Simulation summary

rev-vdW-DF2 predicts that rhombohedral BaGeF2I2 (R-3m) has a computed min. direct gap of 1.611 eV.

PW91 gives In2GaN3 (I-4m2) (remark: doubtful: the gap is so narrow that the bands may be crossed or inverted) a computed min. direct gap of 0.076 eV.

DFT-PBE predicts that tetragonal strontium bismuth vanadium oxide (Sr2BiVO6) (I4/m) has a computed min. direct gap of 0.947 eV.

PBE0@PBE gives a sheet of CaBr2 (calcium bromide) a computed min. direct gap of 7.279 eV.

PBE0 predicts that rhombohedral scandium indium gallium oxide (ScIn2GaO6) (R3) (+2.4% equibiaxial strain in (0001)) has a computed min. direct gap of 4.295 eV.

HSE06@PBE gives HP3-silicon disulfide a computed min. direct gap of 4.428 eV.

DFT-PBE gives monoclinic ordered YSc0.5In0.5N2 (C2/m) (+1% equibiaxial strain in (100)) a computed min. direct gap of 1.478 eV.

DFT (LDA) gives orthorhombic ordered Sn0.5Ge0.5Se (Pmc21) (-0.75% equibiaxial strain in (001)) a computed min. direct gap of 0.806 eV.

HSE06@PBE gives tetragonal MgWO4 (magnesium tungstate) (I41/amd) a computed min. direct gap of 6.278 eV. Measurements on MgWO4 (wolframite, P2/c) find a band gap of 4.06 eV (direct, optical absorption).

HSEsol gives orthorhombic indium gallium aluminum arsenide (InGaAlAs3) (Imm2) a computed min. direct gap of 1.010 eV.

HSE06@PBE gives monoclinic CsBSe3 (P21/c) a computed min. direct gap of 2.666 eV.

HSE06@PBE predicts that 2H-aluminum nitride (+1.2% shear, axes [0001] and [11-20]) has a computed min. direct gap of 5.612 eV. In the lab, unstrained AlN (wurtzite, P63mc) shows a band gap of 6.23 eV (direct).

DFT-HSE06 predicts that Cd2SnO4 (Pbam) has a computed min. direct gap of 1.891 eV.

DFT-PBE predicts that tetragonal lithium strontium tin sulfide (Li2SrSnS4) (I-42m) (under uniaxial strain of +2.4% in the [100] direction) has a computed min. direct gap of 2.472 eV. Measurements on unstrained Li2SrSnS4 (tetragonal, I-42m) find a band gap of 3.1 eV.

PBE+D3 predicts that hexagonal AlBNP (P-6m2) has a computed min. direct gap of 0.818 eV.

RPBE predicts that cubic ordered Al0.25In0.75P (P-43m) has a computed min. direct gap of 1.184 eV. Experiment gives Al0.25In0.75P (alloy, P63mc) a band gap of 2.05 eV (nanostructure, 300 K, cathodoluminescence).